cubic Nb3Pd (Pm-3n) was studied in PBEsol, where its lowest optical phonon frequency at Γ (imaginary shown as negative) equals 82.64 cm^-1. trigonal dititanium nitride (Ti2N) (P-31m) was studied in LDA, where its ΔE_f equals -1.60 eV/atom. Experimentally, Ti2N (P42/mnm) has a formation enthalpy of -397.4 kJ/mol, or -1.373 eV/atom (handbook value quoted as experimental). tetragonal Sr2Sc (I4/mmm) was studied in MACE-MPA-0 (machine-learned potential) (remark: without LO-TO splitting), where its maximum zone-center phonon frequency (no LO-TO splitting) equals 128 cm^-1. InZn (Pmmn) was studied in r2SCAN (remark: doubtful: it relaxed to a cell whose proportions differ from the given one's by over 8%), where its cell volume per atom equals 21.1 Å3/atom. Within PBEsol, trigonal BaLaZn2Si2 (P-3m1) (+1% biaxial strain in the (0001) plane) is found to have a cell volume per atom of 24.0 Å3/atom. Within PBEsol+DMFT, La2Ni2SiP (P-6m2) is found to have a maximum long-time d-shell magnetic moment in the paramagnetic phase of 0.064 Bohr magnetons, a maximum instantaneous local moment of a d shell of 1.011 Bohr magnetons and an effective mass enhancement of 1.172. rhombohedral MgCdZn3S5 (R3m) (+2% uniaxial strain along [1-100], other dimensions held) was studied in HSE06, where its calculated band gap E_g equals 2.81 eV. Within r2SCAN, KTl2InBr4 (P2/m) (-1.6% biaxial strain in the (100) plane) is found to have a cell volume per atom of 36.5 Å3/atom. Within r2SCAN, trigonal BaLuO6I (P312) (+3% biaxial strain in the (0001) plane) is found to have a strain energy E_s of 19.72 meV/atom and a direction-averaged in-plane stress σ_ip (positive for tension) of 6.285 GPa. Within r2SCAN, cubic HfZn3 (Pm-3m) is found to have a DOS within ~0.2 eV of E_F of 0.576 states/eV per atom and a mean Fermi velocity ⟨v_F⟩ of 5.191 10⁵ m/s. Sn2O3 (C2/m) (+1% biaxial strain in the (001) plane) was studied in r²SCAN+D3(BJ), where its lowest optical phonon frequency at Γ (imaginary shown as negative) equals 61.81 cm^-1. rhombohedral Nb2B (R3m) (on the lattice of Zr2B) was studied in PBEsol, where its lowest optical phonon frequency at Γ (imaginary shown as negative) equals -63.39 cm^-1.